CaZnP (space group C2/m), +1% uniaxial strain along [010] by r2SCAN (remark: without LO-TO splitting) → highest optical phonon frequency at Γ 287 1/cm
Zn2SSe (space group P3m1), +1% biaxial strain in the (0001) plane, other dimensions held by PBEsol (remark: without LO-TO splitting) → highest optical phonon frequency at Γ 295 1/cm
La2Rh3Zn (space group R-3m) by PET-MAD-S 1.6 (machine-learned potential) (remark: without LO-TO splitting) → highest optical phonon frequency at Γ 255 1/cm
Y2In2Se5S (space group Cm) by r²SCAN+D3(BJ) (remark: without LO-TO splitting) → highest optical phonon frequency at Γ 284 1/cm
WMo2Cr (space group F-43m) by LDA (remark: without LO-TO splitting) → highest optical phonon frequency at Γ 259 1/cm
KLiO (space group F-43m), on the lattice of LiAgO by PBEsol (remark: without LO-TO splitting) → highest optical phonon frequency at Γ 450 1/cm
IrPt2Ni (space group Pmmm) by PBEsol (remark: without LO-TO splitting) → highest optical phonon frequency at Γ 215 1/cm
SiO2 (space group C2221), +3% uniaxial strain along [001] by r²SCAN+D3(BJ) (remark: without LO-TO splitting) → highest optical phonon frequency at Γ 1256 1/cm [measured: unstrained SiO2 (rutile (stishovite), P42/mnm): highest zone-centre phonon 967 cm⁻¹ (Raman scattering)]
Pd5Sn7 (space group I4mm), -4.5% uniaxial strain along [100] by r2SCAN (remark: without LO-TO splitting) → highest optical phonon frequency at Γ 205 1/cm
PbS (space group P21/m), at 1.5 GPa by r2SCAN (remark: without LO-TO splitting) → highest optical phonon frequency at Γ 267 1/cm [measured: PbS (Fm-3m) at ambient pressure: highest zone-centre phonon 65 cm⁻¹ (at 300 K)]
YC (space group Cmcm), on the lattice of YB by r²SCAN+SOC (remark: without LO-TO splitting) → highest optical phonon frequency at Γ 492 1/cm
ordered Cd0.25Hg0.75Te (space group I-42m) by r2SCAN (remark: without LO-TO splitting) → highest optical phonon frequency at Γ 146 1/cm
ZnSc2SnN4 (space group I-4) by PBEsol (remark: without LO-TO splitting) → highest optical phonon frequency at Γ 625 1/cm
CuAgB2S4 (space group I-4), +2.4% biaxial strain in the (100) plane by PET-OMat-S+D3(BJ) (machine-learned potential) (remark: without LO-TO splitting) → highest optical phonon frequency at Γ 646 1/cm
In3Al2P2Sb3 (space group R3m), +1.5% uniaxial strain along [1-100] by PBEsol (remark: without LO-TO splitting) → highest optical phonon frequency at Γ 401 1/cm
HfTi2V6Mn3 (space group Immm), -3.6% biaxial strain in the (001) plane by PBEsol (remark: without LO-TO splitting) → highest optical phonon frequency at Γ 328 1/cm